- Se (space group P21/c), -0.5% biaxial strain in the (001) plane: r2SCAN+D3(BJ) lattice constant a 9.242 Å, lattice constant b 8.083 Å, lattice constant c 12.97 Å, density 4.334 g/cm³, mean distance to the nearest neighbour 2.338 Å, shortest distance from Se to its first shell of neighbours 2.335 Å; vs experimental value: Se (P21/c): a = 9.31, b = 8.07, c = 12.85 Å (X-ray diffraction, on the paper's own axes); unstrained Se (β, P21/c): density 4.8 g/cm³
- Mn3Cr2B2 (space group C2/c): DFT-PBE lattice constant a 11.47 Å, lattice constant b 4.441 Å, lattice constant c 5.270 Å, β of the conventional cell 97.00 °
- MoW3Ge3Si5 (space group Cm), uniaxial strain ∥ [001]: -1.6%: DFT-PBE lattice constant a 8.047 Å, lattice constant b 4.634 Å, lattice constant c 9.115 Å, density 9.829 g/cm³, mean distance to the nearest neighbour 2.605 Å, shortest distance from W to its first shell of neighbours 2.580 Å
- SnPt2MoS8 (space group Cm): rVV10 lattice constant a 23.01 Å, lattice constant b 3.578 Å, lattice constant c 6.268 Å, density 5.744 g/cm³, mean distance to the nearest neighbour 2.440 Å, β of the conventional cell 105.2 °
- Rb2Ni3GeF12 (space group R-3m): PBE+U lattice constant a 7.251 Å, lattice constant c 18.35 Å
- Cs3Sb (space group P63/mmc): DFT (r2SCAN) (remark: doubtful) lattice constant a 8.703 Å
- Nb2TiCN2 (space group P3m1), uniaxial strain ∥ [11-20]: +1.2%: DFT (r2SCAN) lattice constant a 3.089 Å, lattice constant c 7.635 Å, density 7.155 g/cm³, mean distance to the nearest neighbour 2.175 Å, shortest distance from Nb to its first shell of neighbours 2.192 Å, longest distance from Nb to its first shell of neighbours 2.235 Å
- CuCa2O2Cl2 (space group I4/mmm): DFT (LDA) lattice constant a 3.783 Å, lattice constant c 14.50 Å, density 3.946 g/cm³, mean distance to the nearest neighbour 2.273 Å, shortest distance from Cu to its first shell of neighbours 1.892 Å, longest distance from Cu to its first shell of neighbours 1.892 Å; vs experimental value: a = 3.867, c = 15.041 Å (tetragonal K2NiF4-type, 300 K, diffraction)